Calculated properties

With GGA-PBEsol, we obtain for Al2O3 (R-3) (+1% uniaxial strain along [0001]) a hole mass (harmonic mean over directions) of 2.041 m_e, an energy relative to the unstrained cell of 0.776 meV/atom and a uniaxial stress, positive in tension of 3.153 GPa.
With GGA-PBE, we obtain for C49 TiSi2 (Cmcm) (+1.5% biaxial strain in the (010) plane, other dimensions held) a mean distance to the nearest neighbour of 2.534 Å, a shortest distance from Si to its first shell of neighbours of 2.420 Å and a longest distance from Si to its first shell of neighbours of 2.840 Å.
Calculations on SnSi$_5$C$_6$ (P3m1, trigonal) (-2.4% (0001) biaxial strain) with PET-OMat-S (machine-learned potential) yield an energy relative to the unstrained cell of 20.47 meV/atom and a mean in-plane stress, positive in tension of -12.52 GPa.
With SevenNet-0 (machine-learned potential), we obtain for KBe2BO3F2 (R32) (started as C2) a formation energy of -2.87 eV per atom.
Calculations on the Pd-Au-Sn compound Pd$_2$Au$_7$Sn$_3$ (P3m1, trigonal) with rSCAN (remark: doubtful: it includes the strain energy of another functional's geometry) yield a formation energy of -0.09 eV per atom.
With AM05, we obtain for the lead zirconium niobium oxide Pb$_2$ZrNbO$_6$ (Fm-3m, cubic) (under +0.75% shear between [110] and [001]) a density of states within about 0.2 eV of the Fermi level of 0.368 states/eV per atom.
With HSE, we obtain for NbLi$_8$K$_2$SbO$_{10}$ (P1, triclinic) a theoretical smallest direct gap of 5.383 eV.
As measured, In2Ge2O7 (C2/m) at ambient pressure has a volume of 12.73 Å³/atom (300 K, diffraction). Calculations on monoclinic In$_2$Ge$_2$O$_7$ (3 GPa) with r²SCAN yield a volume of 12.8 Å³ per atom.